Computed values

With DFT-PBEsol, we obtain for Zr4AgGa (I422) a cell volume per atom of 20.1 Å3/atom.
Calculations on MoReS4 (Amm2) with rVV10 yield a cell volume per atom of 18.6 Å3/atom.
Calculations on SSe2Y2 (Immm) (+3% equibiaxial strain in (100)) with WC yield a cell volume per atom of 28.1 Å3/atom.
With AM05+U, we obtain for InGeS (P4/nmm) a cell volume per atom of 20.7 Å3/atom.
With TPSS, we obtain for Co2GaAl (Fm-3m) a cell volume per atom of 11.4 Å3/atom.
With DFT (r2SCAN), we obtain for TaNbCu3In3 (P4mm) a cell volume per atom of 17.1 Å3/atom.
With WC, we obtain for cubic perovskite BaNbO3 (under 10 GPa) a cell volume per atom of 13.0 Å3/atom. Experiment gives BaNbO3 (Pm-3m) at ambient pressure a volume of 13.18 Å³/atom (diffraction).
Calculations on SrCuTeF (P4/nmm) (+2.4% uniaxial strain along [100]) with DFT (LDA) yield a cell volume per atom of 19.3 Å3/atom.
With DFT (r2SCAN), we obtain for ordered CdSe0.5S0.25Te0.25 (Cmmm) a cell volume per atom of 23.5 Å3/atom.
Calculations on CsKLi2S4Zr (P2) with DFT (r2SCAN) yield a cell volume per atom of 27.9 Å3/atom.
With PET-OMAD-S (machine-learned potential), we obtain for GaGe2SnSr2Zn4 (Amm2) a cell volume per atom of 20.7 Å3/atom.
With DFT (r2SCAN), we obtain for CuTa2W2 (C2/m) a cell volume per atom of 16.1 Å3/atom.
With DFT (r2SCAN), we obtain for MgSe (R3m) (uniaxially strained by +0.8% along [1-100]) a cell volume per atom of 26.3 Å3/atom.
With rev-vdW-DF2, we obtain for CuNiRu (I4mm) a cell volume per atom of 12.1 Å3/atom.
Calculations on HfS4Sn (P-3m1) with DFT (LDA) yield a cell volume per atom of 21.2 Å3/atom.
With vdW-DF3-opt2, we obtain for NbSe4Ti (P2/m) (-1% equibiaxial strain in (001)) a cell volume per atom of 21.2 Å3/atom.